At the r2SCAN linear response, mean field level, Mn2S4Sn in Cmmm, orthorhombic (transition: Néel) shows a mean-field Néel temperature by linear response of 244 K.

According to r²SCAN, Ba3CoFeO7 in P1 has a volume of 17 Å³/atom.

At the r2SCAN+rVV10 level, As2Cs2Pt in Cmcm, orthorhombic shows a volume of 33 Å³/atom.

According to r²SCAN, NiPd in P4/mmm has a volume of 13 Å³/atom.

At the r2SCAN+U ΔSCF level, BeCaO4Si in P1, triclinic shows a Stokes shift of Eu²⁺ of 0.55 eV.

According to r²SCAN, Ga2H7Na in C2, monoclinic has a net moment of 0.0 μB/atom.

At the GGA-PBEsol level, La4Mn3O12 in I4/m, tetragonal shows a volume of 12 Å³/atom.

At the LAK level, Na3P in Fm-3m, cubic shows a density of 2.07 g/cm³. In the lab, Na3P (P63/mmc) shows a density of 1.75 g/cm³ (X-ray density).

At the DD-r2SCANH with spin-orbit coupling level, FMgSbSr in P4/nmm, tetragonal shows an excess of the least direct gap over the band gap by DD-r2SCANH of 0.00 eV.

At the r2SCAN+rVV10 level, GePbPo2 in R3m, rhombohedral shows a bulk modulus of 35 GPa.

At the r2SCAN+U level, CdMn3O4 in P63mc shows a density of 5.04 g/cm³ and an energy above competing phases of 34 meV/atom.

At the r2SCAN+D4 level, F7OPS in P1, triclinic (no spin) shows a volume of 15 Å³/atom.

According to r2SCAN+U, AuF6Fe in P-1, triclinic has a largest atomic moment of 3.90 μB, a magnetisation of 0.00 T and a lead of parallel spins over the best other order of -2 meV per magnetic atom.

According to r²SCAN, AsMnRb in P4/nmm, tetragonal has an energy of formation of -0.7 eV/atom.

According to r²SCAN, GaLaPd in I41md, tetragonal has an energy of formation of -0.8 eV/atom.

According to DFT-LDA, BiRbS2 in R-3m, rhombohedral has an energy of formation of -0.8 eV/atom.

At the r²SCAN level, Li12O7 in Cmmm, orthorhombic shows an energy of formation of -1.8 eV/atom.

According to GGA-PBE, LiH in R3m has a volume of 10 Å³/atom. In the lab, LiH (Fm-3m) shows a volume of 8.16 Å³/atom (diffraction).

At the r²SCAN level, Fe2La2O3Te2 in I4/mmm, tetragonal shows a largest atomic moment of 3.20 μB, a magnetisation of 0.00 T and a lead of parallel spins over the best other order of -25 meV per magnetic atom.

According to r²SCAN, HfTi4Nb2Ga2 in I4/mmm has a net moment of 0.0 μB/atom.

At the HSE level, GaRbS3 in P21/c, monoclinic shows a theoretical least direct gap of 3.55 eV.

According to r2SCANh, Cs2O3Ti in Cmcm, orthorhombic has a net moment of 0.0 μB/atom.

According to r²SCAN, CrLiMn3O8 in R3m, rhombohedral has an energy of formation of -2.1 eV/atom.

At the DD-r2SCANH with spin-orbit coupling level, RbLa2AsS2 in P-3m1 shows an excess of the least direct gap over the band gap by DD-r2SCANH of 0.43 eV.